Computed values

Q: What does r2SCAN, for the best-conducting or the mean polarisation give for LuPtGe in Pnma (wavelength: 633, thickness: 10)?
A: The energy of the first plasmon for the polarisation of highest conductivity or averaged over polarisations is 16.61 eV.

Q: What does DFT (r2SCAN) give for AgAuF₅ in C2/c?
A: The net magnetic moment μ is 0.00 μB/atom.

Experimentally, NaVO3 (C2/c) has a band gap of 3.1 eV (powder, 295 K, diffuse reflectance).
Q: What does DFT (r2SCAN) give for beta-sodium vanadium trioxide in Pnma?
A: The calculated energy band gap is 3.37 eV.

Q: What does HSEsol give for Li2CdI4 in I-42m?
A: The calculated minimum vertical gap between the valence and conduction bands is 4.01 eV, the ρ_calc is 4.15 g cm⁻³ and the decomposition energy ΔEd (compound minus competing phases) is 4 meV per atom.